Calculated properties

Compound & Space group & System & Method & Calculated electronic band gap [eV] & experiment \\
\hline
AgCNS & Pnnm & - & HSE & 3.4 & AgCNS (C2/c): band gap = 3.4 eV (powder, nanostructure, diffuse reflectance) \\
zincite (ZnO) & - & (10-10)-plane biaxial strain: +1.6% & HSE & 2.2 & unstrained ZnO (wurtzite, P63mc): band gap = 3.37 eV (bulk) \\